Simulation summary

[DFT (r2SCAN)] Hf4N5 (I4/m): bulk modulus = 228 GPa
[DFT (r2SCAN)] YPd₅As (P4/mmm): bulk modulus = 145 GPa
[DFT (r2SCAN)] La₃BN (Pnma): bulk modulus = 61 GPa
[DFT (r2SCAN)] La₃NiBi (Pnma): bulk modulus = 41 GPa
[DFT (r2SCAN)] Nb35ReN18 (Cm): bulk modulus = 272 GPa
[DFT (r2SCAN)] MnAl₂GeN₄ (Pmn2₁): bulk modulus = 191 GPa
[DFT (r2SCAN)] HfReSi (P6̄2m): bulk modulus = 232 GPa
[DFT (r2SCAN)] Li2BaTa2O7 (I4/mmm): bulk modulus = 119 GPa
[r2SCAN+rVV10] BaNd₁₈Te₂₁ (P6̄2m): bulk modulus = 43 GPa
[DFT (r2SCAN)] Sc₅Si₄N₅ (P4/mmm): bulk modulus = 163 GPa
[DFT (r2SCAN)] Ir₃GaAs₂ (Pnma): bulk modulus = 184 GPa
[r2SCAN+rVV10] Cd₁₀P₂O₄S₉F₄ (I4̄): bulk modulus = 46 GPa
[r2SCAN+rVV10] CdS (C2/m): bulk modulus = 48 GPa; vs expt.: CdS (hexagonal, P63mc): bulk modulus 61.4 GPa (single crystal, 293 K, Reuss value from single-crystal elastic constants)
[DFT (r2SCAN)] Pb₂ZrO₆ (Pbcn): bulk modulus = 138 GPa
[r2SCAN+rVV10] AlTe (P63/mmc): bulk modulus = 25 GPa
[DFT (r2SCAN)] Fe9Te8 (P4mm): bulk modulus = 26 GPa
[DFT (r2SCAN)] Sr₃Ge₂Sb₄ (P2₁/c): bulk modulus = 37 GPa
[DFT (r2SCAN)] Al₃₅Si₂P₃₅ (P3m1): bulk modulus = 90 GPa
[DFT (r2SCAN)] Sr₈Ca₈Y₇Ru₈O₄₅(BO₃) (P1): bulk modulus = 132 GPa
[DFT (r2SCAN)] WPt₃ (C2/m): bulk modulus = 299 GPa
[r2SCAN+rVV10] In₂O₃ (Pbca): bulk modulus = 181 GPa; vs expt.: bulk modulus 189 GPa (powder, synchrotron XRD in a diamond anvil cell)
[DFT (r2SCAN)] Sr₅Mg₂₁Ge₁₅ (P4/m): bulk modulus = 50 GPa
[DFT (r2SCAN)] Cu₂W₄O₁₁Te₂ (I4/mmm): bulk modulus = 127 GPa
[r2SCAN+rVV10] LiInS₂ (R3̄m): bulk modulus = 57 GPa